Calculated properties

## Zn3InAl (P63mc)
PET-OMat-S (machine-learned potential) results
Voigt–Reuss–Hill shear modulus: 11.84 GPa
Hill-averaged Young's modulus: 33.11 GPa
elastic constant C11: 72.10 GPa
elastic constant C12: 45.75 GPa
elastic constant C13: 43.10 GPa
elastic constant C33: 83.86 GPa

## tetragonal intermetallic W5NbAl2 (P-4m2)
PET-OMAD-S (machine-learned potential) results
Voigt–Reuss–Hill shear modulus: 116.0 GPa
Hill-averaged Young's modulus: 297.6 GPa
elastic constant C11: 445.9 GPa
elastic constant C12: 121.9 GPa
elastic constant C13: 124.3 GPa
elastic constant C33: 426.3 GPa

## tetragonal barium zinc germanide BaZn2Ge2 (I4/mmm)
r2SCAN meta-GGA results
bulk resistivity at room temperature: 40.0 uOhm cm

## tetragonal iron cobalt germanide Fe2CoGe (P4/mmm), (100) plane strained biaxially by +1%, remaining dimensions unchanged
DFT (PBEsol) results
calculated E_gap: 0.00 eV

## RbCd4P2As (R-3m), +1.5% biaxial strain in the (0001) plane, other dimensions held
DFT-LDA results
total energy per atom referenced to zero strain: 3.927 meV per atom
mean in-plane stress σ∥ (positive = tensile): 1.877 GPa

## W2InSi3 (P4mm)
DFT (PBEsol) results
E_form: -0.13 eV/atom

## Ag2SiS3 (Cc)
r2SCAN meta-GGA results
mean atomic volume: 21.2 Å^3/atom

## Cs2YbCl4 (I4/mmm), -0.75% biaxial strain in the (001) plane
r2SCAN50 results
mean atomic volume: 35.9 Å^3/atom

## hexagonal Sc2TeSe (P-6m2)
SCAN results
mean atomic volume: 23.0 Å^3/atom

## Nb4Rh4SbAs3 (P-43m)
MACE-MPA-0 (machine-learned potential) results
bulk modulus B: 166 GPa

## CaCuF6 (R-3), +1.6% biaxial strain in the (0001) plane
DFT (PBEsol) results
spin polarization P close to the Fermi level: 99.98 %
maximum local spin moment: 0.518 μ_B
total energy per atom referenced to zero strain: 0.492 meV per atom
mean in-plane stress σ∥ (positive = tensile): 0.300 GPa

## 6H-SiC, under biaxial strain of +1% in the (10-10) plane
DFT (PBEsol) results
static εr: 10.7
experimental value: unstrained SiC (α, 6H, P63mc): static permittivity 10.2

## tetragonal CuGeP2 (I-42d)
PET-OMat-S (machine-learned potential) results
lowest zone-centre optic mode frequency (negative when imaginary): 96.27 cm⁻¹

## monoclinic Pb6S2Te3Se (Cm)
HSE06 hybrid DFT results
remark: doubtful: the cells may differ in a second way, such as a distortion that only some of them made, so their differences needn't come from the stated change
calculated E_gap: 1.03 eV

## hexagonal intermetallic NbNi2 (P6/mmm), in the MoNi2 lattice
LAK results
density of states within about 0.2 eV of the Fermi energy: 1.185 states/eV per atom
average Fermi velocity: 3.672 10⁵ m/s
maximum local spin moment: 0.002 μ_B

## delta′-NbN (P63/mmc), +0.75% uniaxial strain along [1-100]
CHGNet 0.3.0 (machine-learned potential) results
lowest zone-centre optic mode frequency (negative when imaginary): 98.00 cm⁻¹

## trigonal Hf3SSe3Te2 (P3m1)
rVV10 results
mean atomic volume: 27.1 Å^3/atom

## orthorhombic barium strontium telluride BaSr3Te4 (Cmmm)
DFT (PBEsol) results
calculated E_gap: 1.51 eV

## rhombohedral NaClF6 (R-3)
DFT-LDA results
remark: doubtful: it relaxed to a cell whose proportions differ from the given one's by over 8%
elastic constant C33: 84.48 GPa
elastic constant C44: 18.01 GPa
Poisson's ratio (Voigt–Reuss–Hill average): 0.334
longitudinal sound speed in the polycrystalline material: 4.261 km s⁻¹
transverse sound velocity vt of the polycrystalline aggregate: 2.128 km s⁻¹
ΘD (elastic): 317.9 K

## CdAs2O6 (P-31m)
DFT (PBEsol) results
remark: without LO-TO splitting
ω_max(Γ): 723 cm⁻¹

## GaP (P42/mnm)
r2SCAN meta-GGA results
mean atomic volume: 21.4 Å^3/atom
experimental value: GaP (F-43m): volume 20.24 Å³/atom (diffraction)

## Li2CrOCl5 (Cm)
DFT (PBEsol) results
magnetic moment: 0.11 μB per atom

## CdZn2SeTeS (Cm)
r2SCAN meta-GGA results
remark: without LO-TO splitting
ω_max(Γ): 299 cm⁻¹

## β-Sn, (110) plane strained biaxially by +2%, remaining dimensions unchanged
DFT-LDA results
density of states within about 0.2 eV of the Fermi energy: 0.517 states/eV per atom
average Fermi velocity: 11.89 10⁵ m/s
Drude ħω_p (rms average over x, y and z): 8.911 eV
ρ × λ (directional average): 8.625 10⁻¹⁶ Ω m²
total energy per atom referenced to zero strain: 8.974 meV per atom
mean in-plane stress σ∥ (positive = tensile): 2.529 GPa